Calculated properties

Formula & Symmetry & Case & observed & Method & Remark & Result \\
\hline
NaW3Se3 & P63/m & - & - & r²SCAN+rVV10 & - & modulus of elasticity in shear 25 GPa; Young's modulus of elasticity 64 GPa \\
gallium(III) sulfide (Ga2S3) & P63cm & - & - & DFT (r2SCAN) & - & net magnetic moment μ 0.00 Bohr magnetons per atom \\
Sr2Al2O5 & Ima2 & (310) surface plane & - & DFT (r2SCAN) & may be polar & surface energy σ 1.87 J/m^2 \\
ScAu2Ga & Amm2 & (001) surface plane & - & RPBE & on the first side of (001), next to Au, Ga and Sc & dissociative chemisorption energy of H2 with fragments on neighbouring sites at the RPBE level 0.24 eV \\
Mo2Pd & C2/m & spin-paired calculation & - & DFT (r2SCAN) & - & E_f -0.01 eV per atom \\
CsPd2Rh2O8 & Cmcm & - & - & DFT (r2SCAN) & - & atomic volume 17.6 A^3/atom \\
(H3O)3(N2O5)(NO3)3 & P1 & - & - & r²SCAN+rVV10 & - & E_f -0.61 eV per atom \\
Cu2V2O7 & Cmcm & - & Cu2V2O7 (Fdd2): volume 12.71 Å³/atom (diffraction) & r²SCAN+U+rVV10 & - & atomic volume 12.9 A^3/atom \\